DFT results

| Crystal | Space group | System | measured | Method | Remark | Result |
|---|---|---|---|---|---|---|
| Ba$_2$SrHf$_3$O$_9$ | P4/mmm | at p = 4.5 GPa | - | r²SCAN | - | volume 13.9 Å³ per atom |
| ordered Cd$_{0.6}$Zn$_{0.4}$Te$_{0.8}$Se$_{0.2}$ | Cm | at p = 1.5 GPa | - | r²SCAN | - | volume 30.1 Å³ per atom |
| InFeGaF6 | C2 | - | - | PET-OMat-S (machine-learned potential) | - | volume 17.0 Å³ per atom |
| Y$_5$Ti$_3$N$_8$ | R$\bar{3}$m | ordering with C2/m symmetry, 50% of pairs unlike | - | HSE | - | computed bandgap 0.00 eV |
| TlAu2Sb | P4/mmm | - | - | optB88-vdW | - | electronic density of states near the Fermi level (within about 0.2 eV) 0.444 states/eV per atom; ⟨v$_F$⟩ 9.468 10⁵ m/s |
| NaLiRaSnSe$_4$ | I$\bar{4}$ | biaxial ε$_∥$ = -0.8%, (001) plane | - | HSE | - | lattice strain perpendicular to the (001) planes 0.830 % |
| Pb3SnSe2Te2 | P4mm | - | - | r²SCAN | - | computed bandgap 0.52 eV |
| orthorhombic Bi$_2$Se$_3$ | - | biaxial ε$_∥$ = -0.75%, (001) plane | unstrained Bi2Se3 (tetradymite, R-3m): band gap 0.27 eV (298 K) | GW (G0W0@r2SCAN) | - | computed bandgap 1.49 eV |
| Pb4SnSe3Te2 | I4mm | -2% biaxial strain in the (001) plane | - | PET-OMAD-S (machine-learned potential) | - | strain energy per atom 10.22 meV atom⁻¹; average in-plane stress (tensile positive) -2.845 GPa |
| wurtzite LiBr | - | - | LiBr (Fm-3m): band gap 7.6 eV | GW (G0W0@PBE) | - | computed bandgap 7.35 eV |
| Cr$_3$MnSe$_8$ | R$\bar{3}$m | - | - | rev-vdW-DF2 | - | E$_{form}$ -0.44 eV per atom |
| Hf$_2$Te | C2/m | biaxial ε$_∥$ = +3%, (001) plane | - | PET-OMat-S (machine-learned potential) | - | volume 25.1 Å³ per atom |
| Re$_5$Fe | Cmmm | lattice fixed to that of Mn$_5$Fe | - | GGA-PBEsol | doubtful: two programs disagree under PBEsol | electronic density of states near the Fermi level (within about 0.2 eV) 0.729 states/eV per atom |
| Ag$_2$SiO$_3$ | P2$_1$2$_1$2$_1$ | +1.6% axial strain along [010] at fixed cross-section | - | HSE | - | computed minimum direct band gap 2.085 eV |
| CoAu2Ni2 | I4mm | - | - | EAM (force field) | - | stiffness matrix element C44 74.68 GPa; Poisson's ratio (Voigt–Reuss–Hill average) 0.386; polycrystalline longitudinal sound velocity 3.723 km s⁻¹; v$_t$ (polycrystal) 1.603 km s⁻¹; Debye temperature Θ$_D$ from the average sound velocity 226.8 K |
| ordered Ti$_{0.75}$Hf$_{0.25}$C | Cmmm | - | - | GFN1-xTB (tight binding) | - | volume 10.3 Å³ per atom |
| PdCu$_3$Au | Cm | at p = 8 GPa | - | r²SCAN | - | a-axis lattice constant 8.130 Å; length of lattice vector b 3.777 Å; unit cell dimension c 5.744 Å; density 12.69 g cm⁻³; avg. NN distance r$_{NN}$ 2.557 Å; distance from gold to the closest atom in its first coordination shell 2.571 Å |
| Ni$_2$AgCu$_6$Sn$_3$ | Imm2 | - | - | r²SCAN | - | d$_{max}$ from Ag to its first coordination shell 2.795 Å |
| Ir$_2$CoPdSi$_2$ | P3m1 | biaxial ε$_∥$ = -1%, (0001) plane | - | HSEsol | - | electronic density of states near the Fermi level (within about 0.4 eV) 0.284 states/eV per atom; degree of spin polarisation around E$_F$ -10.13 %; maximum local spin moment 2.143 μ_B |
| ordered MgCd$_{0.25}$Hg$_{0.75}$LaIn | P$\bar{4}$3m | - | - | r²SCAN | - | Poisson's ratio (Voigt–Reuss–Hill average) 0.377; polycrystalline longitudinal sound velocity 3.131 km s⁻¹; v$_t$ (polycrystal) 1.393 km s⁻¹; Debye temperature Θ$_D$ from the average sound velocity 157.5 K |
| SnS | P21/m | -2% biaxial strain in the (001) plane | unstrained SnS (Pnma): density 5.27 g/cm³ | r2SCAN+rVV10 | - | a-axis lattice constant 4.168 Å; length of lattice vector b 3.935 Å; unit cell dimension c 6.057 Å; density 5.305 g cm⁻³; avg. NN distance r$_{NN}$ 2.617 Å; distance from tin to the closest atom in its first coordination shell 2.617 Å |
| In$_5$AlAs$_4$Sb$_2$ | Pmm2 | lattice fixed to that of In$_5$AlP$_4$Sb$_2$ | - | HSE | - | computed bandgap 0.80 eV |
| HfFe$_2$Pd$_9$ | P4/mmm | - | - | GGA-PBEsol | - | E$_{form}$ -0.34 eV per atom |
| ordered PdPtSi$_{0.75}$Ge$_{0.25}$ | I4mm | - | - | GGA-PBEsol | - | volume 15.0 Å³ per atom |